DFT results

1. hexagonal CdNi2Y (P63/mmc): PET-OMat-S (machine-learned potential) bulk modulus 95 GPa
2. rhombohedral RhTa2V3 (R-3m): HSE06 hybrid DFT V/N 14.8 Å3/atom
3. hexagonal GaMnNi6 (P-6m2): r2SCAN meta-GGA formation energy from the elements -0.20 eV atom⁻¹
4. triclinic KO4Se (P-1): DFT (PBEsol) Debye temperature (elastic) 221.6 K
5. tetragonal Pb4S3Se2Sn (I4/mmm), ε_[110] = -1%, uniaxial: PET-MAD-S 1.6 (machine-learned potential) V/N 27.3 Å3/atom
6. rhombohedral FeLa2O6Rh (R-3): HSE06 hybrid DFT computed band gap E_g 2.43 eV
7. orthorhombic Fe5Sn (Cmmm): PET-OMat-S (machine-learned potential) V/N 13.1 Å3/atom
8. rhombohedral F4HLi5 (R-3m): SG4 static relative permittivity 9.6
9. cubic BiHfKO6Ti (F-43m): GW (G0W0@PBE) computed band gap E_g 1.77 eV
10. trigonal Cd3Mg3S4Se2 (P3m1): HSE06 hybrid DFT cell parameter a 4.158 Å, unit cell dimension c 20.23 Å, ρ_calc 3.816 g cm⁻³, average distance from each atom to its closest neighbor 2.522 Å, shortest center-to-vertex distance in the Mg coordination polyhedron 2.452 Å, maximum first-shell bond length around magnesium 2.580 Å
11. NaNbO3 (Pm-3m), at 2 GPa: HSE06 hybrid DFT V/N 12.0 Å3/atom [measured: NaNbO3 (Pm-3m) at ambient pressure: volume 12.24 Å³/atom (diffraction)]
12. TiNb15 (Pm-3m): DFT (PBEsol) V/N 17.4 Å3/atom